Computed values

tetragonal SnCuO2 [#99], 2D sheet, 1 layer by PBE+U+D3 => calculated band gap 0.00 eV
alpha-MoGe2, (100) surface, 9.5 Å film by GGA-PBEsol => density of states within about 0.2 eV of the Fermi level 0.585 states/eV per atom
NiAs-type CrTe [#194], (11-20) surface, 8.1 Å film by GGA-PBEsol => density of states within about 0.4 eV of the Fermi level 0.671 states/eV per atom, spin polarisation near the Fermi level 36.58 %, largest spin moment on one atom 3.381 μB
orthorhombic TaW [#65] by SevenNet-0 (machine-learned potential) => volume 17.1 Å³/atom
Ti2VN3 [I4/mmm], (001) surface, 12.5 Å film by vdW-DF => calculated band gap 0.00 eV
Zr8S12Te3Se, sheet by GGA-PBEsol => energy of mixing from Zr2S3Se and Zr2S3Te as such sheets 1.485 meV/atom
monoclinic Mn2PAsS6 [#8], 2D sheet, 1 layer by rev-vdW-DF2 => cleavage energy 0.13 J/m2
rhombohedral Pd4TeS7 [#146] by GGA-PBEsol => density of states within about 0.4 eV of the Fermi level 0.547 states/eV per atom
tetragonal Ag2NiSn [#129] by GGA-PBEsol => lattice constant a 4.155 Å, lattice constant c 7.481 Å
Sn2GeSiO8 [Cmm2] by HSE06@PBE => calculated band gap 3.31 eV
Ni2GeSi, thin film exposing the (001) face, about 12 Å thick (on the ordered crystal's own axes) by GGA-PBE => work function 4.43 eV
rock-salt AlAs by GFN1-xTB (tight binding) => volume 16.5 Å³/atom; vs measured: AlAs (F-43m): volume = 22.67 Å³/atom (diffraction)
monoclinic Hf4ZrC5 [#12], (110) surface, 9.3 Å film by r²SCAN => work function 3.61 eV
rhombohedral InGaPAs [#160] by GGA-PBE => lattice constant a 4.141 Å, lattice constant c 20.28 Å, density 4.805 g/cm³, mean distance to the nearest neighbour 2.460 Å, shortest distance between two atoms 2.382 Å
rhombohedral NaMoSO [#160], (11-20) surface, 7.6 Å film by GGA-PBEsol (remark: doubtful: the cells may differ in a second way, such as a distortion that only some of them made, so their differences needn't come from the stated change) => density of states within about 0.2 eV of the Fermi level 0.364 states/eV per atom
diamond cubic Si [Fd-3m], (111) surface, 15.7 Å film, hydrogen-capped by GGA-PBE => electron affinity 3.82 eV
rhombohedral In2AlGaO6 [#146], substitutional Zn impurity at the In site (Zn(In)) (site 2 of 2), 25% Zn by GGA-PBEsol => calculated gap between filled and empty levels 0.000 eV
NiP2, thin film exposing the (001) face, about 14 Å thick, with S for the outermost P by GGA-PBEsol => density of states within about 0.2 eV of the Fermi level 0.357 states/eV per atom
monoclinic Ga3Al2P5 [#8] by DFT-LDA => energy of formation -0.49 eV/atom
Sc2AlIn3N6 [C2/m], (010) surface, 4.8 Å film by r²SCAN (remark: doubtful: it includes the strain energy of another functional's geometry) => surface energy 2.19 J/m2
trigonal Nb8CN7 [#164] by GGA-PBE => energy of formation -1.09 eV/atom
orthorhombic Hg2GeO4 [#70], 2D sheet, 2 layers by HSE06@PBE => calculated smallest direct gap 4.145 eV
rock-salt BaTe [Fm-3m], (110) surface, 22.6 Å film by GGA-PBEsol => calculated band gap 1.24 eV
orthorhombic TaReS2Te2 [#44], (110) surface, 10.2 Å film by GGA-PBEsol => mean distance to the nearest neighbour 2.470 Å, distance between the film's outermost nuclei 8.637 Å, shortest distance between two atoms 2.302 Å
RhPd, thin film exposing the (110) face, about 8 Å thick ({100} on the underlying cubic axes), with Pt for the outermost Pd by GGA-PBEsol => work function 5.50 eV
wurtzite MgTe [#186], (11-20) surface, 20.5 Å film by PW91 => ionization energy 5.85 eV
cinnabar CdTe, (10-10) surface, 13.1 Å film by GGA-PBEsol => surface energy 0.47 J/m2
layered hexagonal AlN [P63/mmc], (10-10) surface, 14.3 Å film by GGA-PBE => mean distance to the nearest neighbour 1.905 Å, distance between the film's outermost nuclei 12.53 Å, shortest distance between two atoms 1.876 Å
PtPd3Te4Se4 [P3m1], Cl substituting for Se (site 2 of 4), 1 in 12 by GGA-PBE => substitution energy -0.15 eV
Ge2AsP, substitutional Si impurity at the As site (Si(As)) (site 3 of 3) in a sheet, 11.1% Si by r²SCAN (remark: doubtful) => electron affinity 4.91 eV
orthorhombic La2S3 [#62], (010) surface, 6.1 Å film by DFT-LDA => mean distance to the nearest neighbour 2.758 Å, distance between the film's outermost nuclei 5.291 Å, shortest distance between two atoms 2.667 Å
δ-HfN by GGA-PBE => density of states within about 0.2 eV of the Fermi level 0.301 states/eV per atom, mean Fermi velocity 10.93 10⁵ m/s